| compound | space group | system | theory | bulk modulus [GPa] | lab value |
|---|---|---|---|---|---|
| rhombohedral B4Ga3Sb7 | R3m, #160 | - | PBEsol | 72 | - |
| orthorhombic Al3Hf2Ir3Mg3Zr | Imm2, #44 | - | PET-OMAD-S (machine-learned potential) | 143 | - |
| tetragonal ordered InP0.25As0.5Sb0.25 | P-4m2, #115 | - | LDA | 60 | - |
| HfRuPdGa | I-4m2 | - | PET-OMat-S (machine-learned potential) | 175 | - |
| wurtzite SeZn | P63mc, #186 | at p = 1 GPa | PET-OMAD-S (machine-learned potential) | 68 | SeZn (F-43m) at ambient pressure: bulk modulus = 62.4 GPa |
| monoclinic GeOSc4Se2 | P2/m, #10 | - | PBEsol | 98 | - |
| Sc4N2O3 | C2/m | - | PET-OMat-S+D3(BJ) (machine-learned potential) | 149 | - |
| orthorhombic Al4NiTi | Amm2, #38 | - | PBEsol | 121 | - |
| cubic CuMgScSn | F-43m, #216 | - | PET-OMAD-S (machine-learned potential) | 71 | - |
| Hf3VC2N2 | P4mm | - | PBEsol | 257 | - |
| trigonal CaI6RhTl | P312, #149 | - | PBEsol | 16 | - |
| In3Ga2As2Bi3 | R3m | - | SevenNet-0 (machine-learned potential) | 35 | - |
| SrCuO6I | P312 | - | SevenNet-0+D3(BJ) (machine-learned potential) | 85 | - |
| tetragonal MgSbZr | P4/nmm, #129 | - | HSE06 | 76 | - |
| Pt2NiGa | P4/mmm | - | MACE-MPA-0 (machine-learned potential) | 198 | - |
| Ti4Ta4CrMo | P-1 | - | MACE-MPA-0 (machine-learned potential) | 155 | - |
| rhombohedral ordered Ga0.4Al0.6P0.4Sb0.6 | R3m, #160 | - | PBEsol | 63 | - |
| RhPtAl2 | Cmmm | - | PBEsol | 208 | - |
| hexagonal BaGa2Pd3 | P6/mmm, #191 | - | HSE06 | 94 | - |
| orthorhombic CGe3Si2 | Imm2, #44 | - | GFN1-xTB (tight binding) | 90 | - |
| monoclinic As4TaY4Zr3 | C2/m, #12 | - | PBEsol | 106 | - |
| HfTi2S3 | P-62c | - | PBEsol | 157 | - |
| delafossite AlCuO2 | R-3m, #166 | - | PET-OMAD-S (machine-learned potential) | 180 | bulk modulus = 200 GPa (high-pressure X-ray diffraction) |
| Sn2Hg4Se5Te | P3m1 | - | PBEsol | 37 | - |